[rVV10] Cd2ZnRh4Fe (space group #123) (remark: not the ground state): orbital part of the moment on the most strongly magnetic element = 0.097 μ_B, Poisson's ratio (Hill) = 0.365, speed of sound (longitudinal, polycrystalline) = 4.609 km s⁻¹, transverse wave speed cT in a polycrystalline solid = 2.126 km s⁻¹, elastic Debye temperature θD = 285.7 K
[optB88-vdW] Zr2HfO (space group #5), at p = 9 GPa: density of states within about 0.2 eV of the Fermi energy = 0.623 states/eV per atom
[AM05] Al8Fe4La (space group #139), -2.25% equibiaxial strain in (001): magnetization M = 0.42 μ_B/atom
[HSE06+D3] CB4Cl6O (space group R3m), at 1 GPa: atomic volume = 20.6 Å^3/atom; vs measured: CB4Cl6O (R3m) at ambient pressure: volume = 22.69 Å³/atom (292 K, diffraction)
[PET-MAD-S 1.6 (machine-learned potential)] AuRb4I2Cl (space group #2): E_form = -1.52 eV atom⁻¹
[r2SCAN] PbCdS2 (space group P4/mmm): atomic volume = 23.5 Å^3/atom
[PBEsol] ordered TiTa0.5Nb0.5Co2Al2 (space group #8), (001) in-plane biaxial strain of +3%, no out-of-plane cell relaxation: density of states within about 0.4 eV of the Fermi energy = 0.813 states/eV per atom, strain energy = 27.85 meV per atom, average in-plane normal stress (+ tensile, − compressive) = 10.39 GPa
[HSE06] HgCu2SiS4 (space group #31): calculated energy gap = 1.67 eV
[PBEsol] AlCo3Ti2 (space group #123), -0.75% equibiaxial strain in (001): strain energy = 1.550 meV per atom, average in-plane normal stress (+ tensile, − compressive) = -2.018 GPa
[r2SCAN] PdPtIn3 (space group P2/m): atomic volume = 20.1 Å^3/atom
[HSE06] Zn4Sn3SiP8 (space group C2), +2.4% biaxial strain in the (001) plane: atomic volume = 22.6 Å^3/atom
[PET-OMat-S+D3(BJ) (machine-learned potential)] Zn2Mg5Se3Te4 (space group #160): atomic volume = 28.5 Å^3/atom
[HSE06] GaSc2Sb (space group #63): density of states within about 0.2 eV of the Fermi energy = 0.328 states/eV per atom
[SevenNet-l3i5+D3(BJ) (machine-learned potential)] ordered ZnGa1.5Al0.5O4 (space group #166): atomic volume = 10.3 Å^3/atom
[PBEsol] Zn4Rh4MgLi3 (space group #8): elastic Debye temperature θD = 327.5 K
[GAM] FeY2C (space group #71), AFM stacking of FM (110) layers: density of states within about 0.4 eV of the Fermi energy = 0.901 states/eV per atom, maximum site-projected spin moment = 2.515 μ_B, energy relative to the ferromagnetically initialized state = -103.9 meV per Fe atom
[r2SCAN] Co7Ge (space group #225): D_calc = 9.016 g/cm³, mean NN distance = 2.509 angstrom, cell parameter a = 7.097 angstrom, mean bond length between the Co site and its 12 nearest neighbours = 2.509 angstrom
[BEEF-vdW] In2AlPdRh2Zr3 (space group #38), -2% equibiaxial strain in (001): density of states within about 0.2 eV of the Fermi energy = 0.523 states/eV per atom
[PET-OMat-S+D3(BJ) (machine-learned potential)] In3Sc4N7 (space group #139), ordered I4/mmm structure with 57% unlike-atom pairs (remark: without LO-TO splitting): highest Γ-point phonon frequency = 625 cm-1
[r2SCAN] Ag7Au (space group C2/m): E_form = -0.03 eV atom⁻¹
[r2SCAN] Lu2Sc3Ga2N7 (space group I4mm): D_calc = 7.369 g/cm³, mean NN distance = 2.183 angstrom, cell parameter a = 3.222 angstrom, c = 31.35 angstrom, average distance from the Lu site to its first coordination shell = 2.293 angstrom
[OFR2] ZrTaCa2O6 (space group #146): atomic volume = 12.7 Å^3/atom
[r2SCAN] Pt6Pd5Si (space group Cmmm), on the lattice of Pt6Ni5Si: mean NN distance = 2.565 angstrom, mean bond length between the Pd site and its 12 nearest neighbours = 2.662 angstrom
[vdW-DF2] Sr3MoO6 (space group P21/c), +2% biaxial strain in the (100) plane: calculated direct band gap = 2.384 eV
[PBEsol] NiRu7 (space group #47): density of states within about 0.2 eV of the Fermi energy = 1.020 states/eV per atom
[DD-r²SCANH+SOC] CdPb2S2Se (space group #44): calculated direct band gap = 1.072 eV
[r2SCAN] InAu2Ti (space group #123): magnetization M = 0.23 μ_B/atom
[r2SCAN] ordered In0.6Al0.4P0.2Sb0.8 (space group #5): atomic volume = 30.5 Å^3/atom
[PBEsol] MoCd6 (space group Fm-3m): bulk modulus K = 87 GPa
[r2SCAN] NiKO6I (space group #149), +1.2% [0001] uniaxial strain: calculated direct band gap = 1.704 eV
[DD-r²SCANH] IrBiSe (space group P213), +1.6% uniaxial strain along [111], other dimensions held: calculated energy gap = 0.93 eV
[PET-MAD-S 1.6 (machine-learned potential)] Ba2OPo (space group #129): bulk modulus K = 40 GPa